Ti-Ta-Mn compound TiTa3Mn2 (P4/mmm, tetragonal) / DFT (r2SCAN) / quadrupole coupling size (Mn): 6.82 MHz / highest NQR line (Mn): 2.05 MHz
francium copper vanadium fluoride FrCuVF6 (Imma, orthorhombic) / r²SCAN+U / field gradient Vzz (Fr): 6.94 ×10²¹ V/m² / field gradient's asymmetry (Fr): 0.25 / field gradient Vzz (Cu): 27.4 ×10²¹ V/m² / field gradient's asymmetry (Cu): 0.03 / quadrupole coupling size (Cu): 146 MHz / highest NQR line (Cu): 72.9 MHz
lanthanum copper iodide LaCuI (P-3m1, trigonal) / r²SCAN+rVV10 / quadrupole coupling size (Cu): 20.4 MHz / highest NQR line (Cu): 10.2 MHz / field gradient Vzz (I): 3.50 ×10²¹ V/m² / field gradient's asymmetry (I): 0.00 / quadrupole coupling size (I): 58.2 MHz / highest NQR line (I): 17.5 MHz
francium lead fluoride FrPbF3 (R3c, rhombohedral) / DFT (r2SCAN) / calculated band gap: 3.82 eV
strontium copper antimonide SrCu2Sb2 (P4/nmm, tetragonal) / DFT (r2SCAN) / permittivity at 633 nm (ε1): 9.9 / permittivity at 633 nm (ε2): 5.1
In-Ga-Sn compound InGa5Sn (P4/mmm, tetragonal) / DFT (r2SCAN) / absorption of a small sphere in water (400 to 700 nm): 3.8 μm²/μm³ / absorption of a small sphere in water (700 to 1350 nm): 1.1 μm²/μm³
Mn-Sn compound Mn3Sn (Pm-3n, cubic) / DFT (r2SCAN) / volume: 16.8 Å³ per atom [experiment: Mn3Sn (P63/mmc): volume 15.77 Å³/atom (diffraction)]
calcium bismuth oxide CaBi3O6 (R-3, rhombohedral) / DFT (r2SCAN) / mean Bader charge (Ca): 1.60 e / mean Bader charge (Bi): 1.97 e / mean Bader charge (O): -1.25 e
RbScGeS4 (P21/m) / r²SCAN+rVV10 / energy of formation: -1.34 eV per atom
yttrium silver tungsten oxide YAgW2O8 (C2/m, monoclinic) / GW (G0W0@r²SCAN) / calculated band gap: 4.86 eV
lanthanum silicide La3Si2 (Immm, orthorhombic) / DFT (r2SCAN) / states at the Fermi level: 0.72 per eV per atom
(C4H10N2)(C6H6O2) (P-1, triclinic) / r²SCAN+rVV10 / elastic constant (C11): 28.4 GPa / elastic constant (C12): 14.2 GPa / elastic constant (C13): 16.3 GPa / elastic constant (C22): 31.8 GPa / elastic constant (C23): 13.2 GPa / elastic constant (C33): 27.1 GPa